Calculated properties

Calculations on trigonal intermetallic AgGaAl in P3m1 with DFT-r2SCAN yield a volumetric mass density of 6.79 g cm⁻³, a ΔE vs. competing phases of 35 meV/atom, a cohesive energy (E_coh) of 3.09 eV atom⁻¹ and a Fermi-level density of states of 0.25 per eV per atom.
With Boltzmann equation in PET-MAD, on a structure that the potential relaxed and DFT didn't, we obtain for rhombohedral Sn3Cu3Pb3Sr3SbS16 in R3c (temperature: 300) a Tr(κ_L)/3 at 300 K (BTE, ML interatomic potential) of 0.41 W/m-K, a κ_ph at 300 K along the most thermally conductive direction, from the BTE using a machine learning potential (MLP) of 0.42 W/m-K, a lattice thermal conductivity along the least conductive direction at 300 K (BTE, machine-learned potential) of 0.40 W/m-K, a MLIP-based Boltzmann-transport lattice thermal conductivity anisotropy (highest/lowest direction) at 300 K of 1.07, a mean phonon thermal conductivity κ_ph at 300 K for isotopically pure material (Boltzmann transport, machine-learned force field) of 0.41 W/m-K and a mean ratio of phonon linewidth to phonon frequency at 300 K from the Boltzmann equation with MLIP force constants of 6.83 %.
With r²SCAN+rVV10, we obtain for chalcopyrite zinc germanium diarsenide in I-42d (temperature: 300) a lattice thermal conductivity κ_L in the c direction at 300 K from the phonon BTE with the r2SCAN functional of 21.20 W/m-K. Measurements on it find a thermal conductivity of 11 W/(m K) (300 K).
With r²SCAN+rVV10, we obtain for W2N3 in P63/mmc a volumetric mass density of 12.22 g cm⁻³, a ΔE vs. competing phases of 380 meV/atom, a cohesive energy (E_coh) of 6.48 eV atom⁻¹ and a Fermi-level density of states of 0.37 per eV per atom.